Calculated properties

## hcp Pd in P63/mmc, (10-10) surface, 18.8 Å film
GGA-PBEsol results
calculated band gap: 0.00 eV
lab value: bulk Pd (Fm-3m): band gap 0 eV (a metal, no gap)

## MnNbP2 in P-3m1
optB86b-vdW results
calculated band gap: 0.00 eV

## Ag in Fm-3m, (001) surface, 8.3 Å film
SCC-DFTB (tight binding) results
calculated band gap: 0.00 eV
lab value: bulk Ag (Fm-3m): band gap 0 eV (a metal, no gap)

## BSbO4 in I41/amd, (110) surface, 8.9 Å film
LDA results
calculated band gap: 1.56 eV

## ZnAl2O4 spinel in Fd-3m
HSE06@PBE results
calculated band gap: 5.68 eV

## SnGeO4 (110) in I4_1md, 9.4 Å thick layer
HSE06@PBE results
calculated band gap: 3.06 eV

## InGaAsSb in R3m, (11-20) surface, 6.6 Å film
PBEsol+D3(BJ) results
calculated band gap: 0.34 eV

## LiSbS2 in C2/c
HSE03 results
calculated band gap: 0.00 eV

## Mg2CdZnO4 in P3m1
HSE06 results
calculated band gap: 2.37 eV

## LiNbO2 (11-20) in P6_3/mmc, 7.2 Å thick layer
r²SCAN results
calculated band gap: 0.55 eV

## LaAgO2 (11-20) in P6_3/mmc, 9.6 Å thick layer
HSEsol results
calculated band gap: 3.57 eV

## Al3As2Sb in Imm2, (100) surface, 6.2 Å film
HSE06@PBE results
calculated band gap: 0.71 eV

## zinc-blende MgTe (110), 6.9 Å thick layer
HSE06 results
calculated band gap: 3.07 eV
lab value: bulk MgTe (F-43m): band gap 3.5 eV (quoted in the Experimental column of Table 1)

## trigonal Te (0001) in P3_121, 11.9 Å thick layer
LAK results
calculated band gap: 0.34 eV
lab value: bulk Te (P3121): band gap 0.33 eV

## PbAl2HfO6 (11-20) in P-3m1, 3.5 Å thick layer
HSE06 results
calculated band gap: 3.80 eV

## rock-salt AgCl (110) in Fm-3m, 21.2 Å thick layer
HSE06@PBE results
calculated band gap: 2.37 eV
lab value: bulk AgCl (Fm-3m): band gap 3.0 eV